Computed values

We ran DFT-PBEsol on orthorhombic Pb2ZrSnO6 (space group #38) and found that its mean electron mass is 0.33 electron masses. When monoclinic B4Al4N5P3 (space group #6) is calculated with PET-OMat-S (machine-learned potential), the volume is 10.1 Å³ per atom. We ran DFT-PBE on Fe2PCl (space group P4mm) (on the lattice of Mn2PCl) and found that its net moment is 0.00 μB per atom. We ran DFT (LDA) on trigonal Ag2ScAlO4 (space group #164) and found that its hole mass (harmonic mean over directions) is 0.781 m_e. When tetragonal NaLi2F3 (space group #139) (-1% uniaxial strain along [001]) is calculated with DFT-PBE, the lattice constant a is 3.104 Å, the lattice constant c is 12.63 Å, the density is 2.562 g/cm³, the mean distance to the nearest neighbour is 2.003 Å, the shortest distance from Na to its first shell of neighbours is 2.195 Å and the longest distance from Na to its first shell of neighbours is 2.221 Å. We ran DFT-PBE on rhombohedral LiHTa2O6 (space group #146) and found that its hole mass (harmonic mean over directions) is 1.894 m_e. When Pb6S5Se (space group P-3m1) is calculated with DFT-PBE, the lattice constant a is 4.272 Å, the lattice constant c is 20.94 Å, the density is 7.438 g/cm³, the mean distance to the nearest neighbour is 3.014 Å, the shortest distance from Se to its first shell of neighbours is 3.086 Å and the longest distance from Se to its first shell of neighbours is 3.086 Å. When rhombohedral Sc2FeAl3 (space group #166) (on the lattice of Lu2FeAl3) is calculated with DFT-PBE, the mean distance to the nearest neighbour is 2.801 Å and the mean distance from the Sc site to its 16 nearest neighbours is 3.191 Å. We ran DFT-PBEsol on tetragonal hafnium(IV) oxide (-1.5% uniaxial strain along [001]) and found that its volume is 10.7 Å³ per atom. Experiment gives unstrained HfO2 (P21/c) a volume of 11.53 Å³/atom (diffraction). When a 2D sheet of W2SSe3 is calculated with DFT-PBE (remark: doubtful), the electron affinity is 3.34 eV. We ran PET-OMAD-S (machine-learned potential) on tetragonal Zr2N2O (space group #139) (at 4.5 GPa) and found that its volume is 17.0 Å³ per atom. We ran DFT-PBEsol on trigonal MgCdZn2O4 (space group #156) (+2% biaxial strain in the (11-20) plane) and found that its strain normal to the (11-20) plane is -2.208 %. We ran DFT-r2SCAN on orthorhombic CaCrFeO4 (space group #59) and found that its largest spin moment on one atom is 4.070 μB. When tetragonal Cu3PTe4 (space group #121) is calculated with MACE-MPA-0 (machine-learned potential), the lowest optical phonon at the zone centre (negative if imaginary) is 54.53 cm⁻¹. When alpha-trisilicon tetranitride is calculated with DFT-PBEsol, the lattice constant a is 7.775 Å, the lattice constant c is 5.636 Å, the density is 3.158 g/cm³, the mean distance to the nearest neighbour is 1.732 Å and the shortest distance from Si to another atom is 1.726 Å. In experiments on it, a = 7.8 Å (α, hexagonal) and the density is 3.18 g/cm³ (α, ceramic, sintered). We ran DFT (LDA) on CuPdNiZn (space group F-43m) and found that its mean Fermi velocity is 6.925 10⁵ m/s. When hexagonal Ta2W3CN4 (space group #187) is calculated with PET-OMat-S (machine-learned potential), the volume is 10.7 Å³ per atom. We ran DFT (LDA) on monoclinic SnMgO2 (space group #11) and found that its theoretical smallest direct gap is 2.287 eV. We ran DFT-PBEsol on matlockite-type BaFI (space group #129) (-0.75% uniaxial strain along [110]) and found that its energy relative to the unstrained cell is 0.266 meV/atom and its uniaxial stress, positive in tension is -0.371 GPa. When monoclinic In3GaAl2Sb6 (space group #8) is calculated with PET-OMAD-S+D3(BJ) (machine-learned potential), the volume is 30.5 Å³ per atom. We ran PET-MAD-S 1.6 (machine-learned potential) on α-trimagnesium diantimonide and found that its energy of formation is -0.50 eV per atom. Measurements on it find a formation enthalpy of -0.6221 eV/atom. When orthorhombic TiNbSi2 (space group #47) (+3% uniaxial strain along [010]) is calculated with DFT (LDA), the density of states within about 0.2 eV of the Fermi level is 0.611 states/eV per atom, the mean Fermi velocity is 4.398 10⁵ m/s, the energy relative to the unstrained cell is 4.816 meV/atom and the uniaxial stress, positive in tension is 3.180 GPa. When trigonal ScAl2N3 (space group #156) is calculated with PBEsol0, the theoretical smallest direct gap is 4.928 eV. When orthorhombic TiPdSi (space group #22) is calculated with revPBE, the volume is 15.5 Å³ per atom. We ran PET-MAD-S 1.6 (machine-learned potential) on tetragonal GaAlP2 (space group #115) (at 1.5 GPa) and found that its volume is 20.0 Å³ per atom. When trigonal Cd2Zn6S7Se (space group #156) (+0.8% biaxial strain in the (0001) plane) is calculated with PET-OMAD-S (machine-learned potential), the volume is 21.1 Å³ per atom. We ran PBE+D3(BJ) on trigonal Bi3Te2Se (space group #164) and found that its energy of formation is -0.22 eV per atom. We ran PET-OMAD-S (machine-learned potential) on rock-salt PbSe (space group Fm-3m) (at 2 GPa) and found that its volume is 27.4 Å³ per atom. As measured, PbSe (Fm-3m) at ambient pressure has a volume of 28.45 Å³/atom (120 K, diffraction). When hexagonal Sc2MnSiN4 (space group #187) is calculated with PW91, the density of states within about 0.2 eV of the Fermi level is 0.253 states/eV per atom, the spin polarisation near the Fermi level is -43.32 % and the largest spin moment on one atom is 3.667 μB. We ran DFT (LDA) on orthorhombic copper aluminium disulphide (space group #38) and found that its energy of formation is -0.63 eV per atom. We ran SevenNet-l3i5 (machine-learned potential) on cubic SrRuSe3 (space group #221) and found that its bulk modulus is 61 GPa. When orthorhombic Mg3CdF8 (space group #47) is calculated with DFT-PBEsol, the theoretical band gap is 4.78 eV.